At the DFT (PBEsol) level, Zn2SnSiO6 (R3) shows a density of 6.090 g/cm³, a mean distance to the nearest neighbour of 1.876 Å, a lattice constant a of 5.078 Å, a lattice constant c of 13.69 Å and a mean distance from the Zn site to its 6 nearest neighbours of 2.158 Å.
According to r2SCAN+D3(BJ), AgNS<sub>2</sub> (Imm2, #44) has a density of 4.358 g/cm³, a mean distance to the nearest neighbour of 1.771 Å, a lattice constant a of 2.794 Å, a lattice constant b of 9.729 Å, a lattice constant c of 5.214 Å and a mean distance from the S site to its first shell of neighbours of 1.649 Å.
At the DFT (PBE) level, MgCaF<sub>2</sub>I<sub>2</sub> (R-3m, #166) shows a density of 2.912 g/cm³, a mean distance to the nearest neighbour of 2.360 Å, a lattice constant a of 5.829 Å, a lattice constant c of 20.70 Å and a mean distance from the Mg site to its 2 nearest neighbours of 2.589 Å.
According to DFT (PBE), CoAg (Pmmn) has a density of 9.467 g/cm³ and a mean distance to the nearest neighbour of 2.649 Å.
At the DFT (r2SCAN) level, Mo<sub>2</sub>TaGeSi<sub>5</sub> (Cm, #8) shows a density of 7.705 g/cm³, a mean distance to the nearest neighbour of 2.619 Å, a lattice constant a of 12.18 Å, a lattice constant b of 4.591 Å, a lattice constant c of 4.602 Å and a β of the conventional cell of 101.1 °.
According to DFT (PBEsol), Cu<sub>2</sub>ZnSnS<sub>4</sub> (copper zinc tin sulphide) (I-42m, #121) has a density of 4.679 g/cm³, a mean distance to the nearest neighbour of 2.305 Å, a lattice constant a of 5.379 Å, a lattice constant c of 10.78 Å and a shortest distance from Sn to another atom of 2.443 Å. Experiment gives it a density of 4.567 g/cm³ (kesterite, powder, X-ray density, X-ray diffraction) and a = 5.434, c = 10.856 Å (single crystal, single-crystal diffraction).
At the rev-vdW-DF2 level, C (carbon) (R-3m, #166) (input structure: variant 2 in space group R-3m) shows a density of 2.248 g/cm³, a mean distance to the nearest neighbour of 1.423 Å, a lattice constant a of 2.465 Å, a lattice constant c of 20.23 Å and a shortest distance from C to another atom of 1.423 Å. Experiment gives C (hexagonal diamond (lonsdaleite, 2H), P63/mmc) a density of 3.52 g/cm³ (theoretical density from lattice constants).
According to DFT (PBEsol), Ga<sub>2</sub>PSb (R3m, #160) has a density of 5.011 g/cm³, a mean distance to the nearest neighbour of 2.449 Å, a lattice constant a of 4.087 Å, a lattice constant c of 40.16 Å and a mean distance from the P site to its 4 nearest neighbours of 2.433 Å.
According to PBE+D3(BJ), Ge<sub>2</sub>S<sub>3</sub>Se (P3m1, #156) has a density of 4.413 g/cm³, a mean distance to the nearest neighbour of 2.447 Å, a lattice constant a of 3.458 Å, a lattice constant c of 11.64 Å and a mean distance from the Ge site to its 6 nearest neighbours of 2.455 Å.
According to DFT (PBEsol), ZnCdS<sub>2</sub> (P-4m2, #115) has a density of 4.592 g/cm³, a mean distance to the nearest neighbour of 2.382 Å, a lattice constant a of 3.932 Å, a lattice constant c of 5.657 Å and a mean distance from the S site to its 4 nearest neighbours of 2.425 Å.
According to DFT (PBEsol), MoZrNb<sub>2</sub>O<sub>8</sub> (Pmm2, #25) has a density of 6.763 g/cm³, a mean distance to the nearest neighbour of 2.088 Å, a lattice constant a of 3.510 Å, a lattice constant b of 3.529 Å, a lattice constant c of 9.932 Å and a mean distance from the Mo site to its 4 nearest neighbours of 2.092 Å.
According to DFT (r2SCAN), Zn<sub>2</sub>PbSeTe<sub>2</sub> (Imm2, #44) has a density of 5.848 g/cm³, a mean distance to the nearest neighbour of 2.654 Å, a lattice constant a of 4.302 Å, a lattice constant b of 4.447 Å, a lattice constant c of 19.95 Å and a mean distance from the Zn site to its 4 nearest neighbours of 2.621 Å.
According to DFT (PBE), TaNbAs2O10 (Pm) has a density of 4.955 g/cm³, a mean distance to the nearest neighbour of 1.768 Å, a lattice constant a of 4.434 Å, a lattice constant b of 3.822 Å, a lattice constant c of 11.54 Å and a β of the conventional cell of 91.25 °.
According to DFT (PBE), B20 manganese silicide (-0.5% biaxial strain parallel to (001)) has a density of 5.980 g/cm³, a mean distance to the nearest neighbour of 2.283 Å, a shortest distance from Mn to its first shell of neighbours of 2.283 Å, a longest distance from Mn to its first shell of neighbours of 2.780 Å and a strain normal to the (001) plane of 0.298 %. When unstrained MnSi (P213) is measured, the density is 5.85 g/cm³ (X-ray).
At the DFT (PBE) level, Ga<sub>4</sub>InAs<sub>5</sub> (Imm2, #44) shows a density of 5.128 g/cm³, a mean distance to the nearest neighbour of 2.506 Å, a lattice constant a of 4.127 Å, a lattice constant b of 20.65 Å, a lattice constant c of 5.837 Å and a mean distance from the As site to its 4 nearest neighbours of 2.530 Å.
At the DFT (PBE) level, cubic aluminium trifluoride (R32 starting configuration) shows a density of 2.892 g/cm³, a mean distance to the nearest neighbour of 1.820 Å, a lattice constant a of 3.640 Å and a shortest distance from Al to another atom of 1.820 Å. In the lab, AlF3 (trigonal, R-3c) shows a density of 3.1 g/cm³.
At the DFT (PBEsol) level, Zr<sub>3</sub>SiO<sub>4</sub> (Imm2, #44) shows a density of 6.114 g/cm³, a mean distance to the nearest neighbour of 2.218 Å, a lattice constant a of 2.970 Å, a lattice constant b of 12.44 Å, a lattice constant c of 5.375 Å and a mean distance from the Zr site to its first shell of neighbours of 2.225 Å.
According to DFT (r2SCAN), Na2MoO4 (Fd-3m) (-1% uniaxial strain along [001]) has a density of 3.689 g/cm³, a mean distance to the nearest neighbour of 1.939 Å, a shortest distance from Na to its first shell of neighbours of 2.353 Å, a longest distance from Na to its first shell of neighbours of 2.387 Å and a mean transverse strain of 0.239 %. Experiment gives unstrained Na2MoO4 (cubic, H1_1 type, Fd-3m) a density of 3.6 g/cm³.
According to DFT (PBEsol), AlIn<sub>6</sub>N<sub>5</sub>As<sub>2</sub> (R3m, #160) has a density of 6.260 g/cm³, a mean distance to the nearest neighbour of 2.205 Å, a lattice constant a of 3.607 Å, a lattice constant c of 66.08 Å and a mean distance from the N site to its 4 nearest neighbours of 2.174 Å.
At the rev-vdW-DF2 level, Cu<sub>2</sub>BeSiC<sub>2</sub> (P-6m2, #187) shows a density of 4.918 g/cm³, a mean distance to the nearest neighbour of 1.966 Å, a lattice constant a of 3.112 Å, a lattice constant c of 7.577 Å and a mean distance from the Cu site to its 6 nearest neighbours of 2.303 Å.
At the r2SCAN+rVV10 level, orthorhombic thallium monoiodide shows a density of 7.143 g/cm³, a mean distance to the nearest neighbour of 3.326 Å, a lattice constant a of 4.604 Å, a lattice constant b of 12.88 Å, a lattice constant c of 5.197 Å and a shortest distance from Tl to another atom of 3.326 Å. In the lab, it shows a density of 7.1 g/cm³ (yellow rhombic) and a = 4.582, b = 12.92, c = 5.251 Å (diffraction, on the paper's own axes).
According to rev-vdW-DF2, Ge<sub>2</sub>Sc<sub>4</sub>Se<sub>3</sub>Te<sub>5</sub> (R3m, #160) has a density of 5.306 g/cm³, a mean distance to the nearest neighbour of 2.774 Å, a lattice constant a of 3.973 Å, a lattice constant c of 82.44 Å and a mean distance from the Sc site to its 6 nearest neighbours of 2.849 Å.
According to DFT (PBE), zinc-blende GaSb (F-43m) (+2% uniaxial strain along [110]) has a density of 5.243 g/cm³, a mean distance to the nearest neighbour of 2.692 Å, a shortest distance from Ga to its first shell of neighbours of 2.692 Å, a longest distance from Ga to its first shell of neighbours of 2.710 Å and a mean transverse strain of -0.462 %. When unstrained GaSb (zincblende, F-43m) is measured, the density is 5.6 g/cm³ (300 K).
At the DFT (LDA) level, PbTe (lead monotelluride) (Fm-3m, #225) shows a density of 8.561 g/cm³, a mean distance to the nearest neighbour of 3.190 Å, a lattice constant a of 6.381 Å and a mean distance from the Te site to its 6 nearest neighbours of 3.190 Å. When it is measured, the density is 8.16 g/cm³ (altaite, 293 K) and a = 6.466 Å.
According to DFT (LDA), Co<sub>2</sub>Br<sub>3</sub>I (P-6m2, #187) has a density of 5.776 g/cm³, a mean distance to the nearest neighbour of 2.377 Å, a lattice constant a of 4.027 Å, a lattice constant c of 9.920 Å and a mean distance from the Co site to its 5 nearest neighbours of 2.387 Å.
At the DFT (PBE) level, NaAuO<sub>2</sub> (sodium aurate) (C2/m, #12) shows a density of 7.374 g/cm³, a mean distance to the nearest neighbour of 2.135 Å, a lattice constant a of 6.840 Å, a lattice constant b of 3.050 Å, a lattice constant c of 6.240 Å and a β of the conventional cell of 119.3 °.
According to DFT (PBEsol), β-cristobalite-type germanium(IV) oxide (I-42d, #122) has a density of 3.599 g/cm³, a lattice constant a of 5.075 Å and a lattice constant c of 7.498 Å. Experimentally, GeO2 (rutile, P42/mnm) has a density of 6.277 g/cm³.
According to DFT (PBEsol), NbHfP<sub>2</sub> (P6<sub>3</sub>mc, #186) has a density of 8.295 g/cm³ and a mean distance to the nearest neighbour of 2.510 Å.
According to DFT (PBEsol), PbGeSiN<sub>4</sub> (I2<sub>1</sub>2<sub>1</sub>2<sub>1</sub>, #24) has a density of 6.995 g/cm³, a mean distance to the nearest neighbour of 1.819 Å, a lattice constant a of 6.902 Å, a lattice constant b of 7.073 Å, a lattice constant c of 7.078 Å and a mean distance from the Pb site to its 4 nearest neighbours of 2.137 Å.
According to DFT (PBE), LiPt2In3 (R3m) has a density of 9.417 g/cm³, a mean distance to the nearest neighbour of 2.724 Å, a lattice constant a of 4.526 Å, a lattice constant c of 22.12 Å and a mean distance from the Li site to its 4 nearest neighbours of 2.794 Å.
According to DFT (r2SCAN), SiGa (I-4m2, #119) has a density of 4.830 g/cm³, a mean distance to the nearest neighbour of 2.582 Å, a lattice constant a of 4.983 Å, a lattice constant c of 2.708 Å and a mean distance from the Ga site to its 6 nearest neighbours of 2.624 Å.
At the DFT (r2SCAN) level, P<sub>2</sub>S<sub>5</sub> (phosphorus(V) sulfide) (Fdd2, #43) shows a density of 2.086 g/cm³, a mean distance to the nearest neighbour of 1.989 Å, a lattice constant a of 9.816 Å, a lattice constant b of 21.15 Å, a lattice constant c of 6.818 Å and a mean distance from the S site to its first shell of neighbours of 2.083 Å. Measurements on P2S5 (P-1) find a density of 2.03 g/cm³ (given as relative density).